When Ba4Ta2O9 in P321 is calculated with HSE06, the computed Eg^dir is 5.72 eV, the density is 6.75 g/cm³ and the energy above the convex hull of competing phases is -50 meV per atom.
We ran r2SCAN on Ca3MgO4 in Cmmm and found that its low-frequency dielectric constant is 17.7. In experiments on Ca3MgO4 (alloy, Fm-3m), the static permittivity is 10 (film, 15 nm, capacitance-voltage).
When Co4Al5Si in P3m1 is calculated with r2SCAN, the V/N is 13.0 Å³/atom.
We ran r2SCAN on the (113) facet of Zr6CN2 in P42/mnm and found that its E_surf is 2.13 J m⁻².
When Pb27CoSn8Te36 (lead cobalt tin telluride) in Pm is calculated with r2SCAN+rVV10, the bulk elastic modulus is 40 GPa.
We ran r2SCAN on half-Heusler LiMgP and found that its magnetic moment is 0.00 μB/atom.
When Zn(NH3)CO3 in Pna21 is calculated with HSE06, the computed bandgap is 5.80 eV.
We ran r2SCAN on HgGaAlO4 in Imma and found that its modulus of rigidity is 56 GPa and its tensile modulus is 153 GPa.
We ran r2SCAN on the (100) facet of Hg2Cd2ZnTe5 (mercury cadmium zinc telluride) in I-4m2 and found that its E_surf is 0.22 J m⁻².
We ran the study of a defect (r2SCAN+rVV10, against HSE06's band edges) on an Ag atom occupying a Zn lattice site in Zn2Sn2Sb3As in C2 and found that its formation energy of the defect with the Fermi level at mid-gap, under growth conditions that favour it is 0.64 eV and its defect formation energy at mid-gap on the lowest-energy site under the most favorable growth conditions is 0.64 eV.
When the (011) facet of Al17O21N3 in P1 is calculated with r2SCAN, the E_surf is 1.75 J m⁻².
We ran r2SCAN on CaZrPd2 intermetallic in P4/mmm and found that its lowest energy change on exchanging the positions of two dissimilar atoms is 1.03 eV.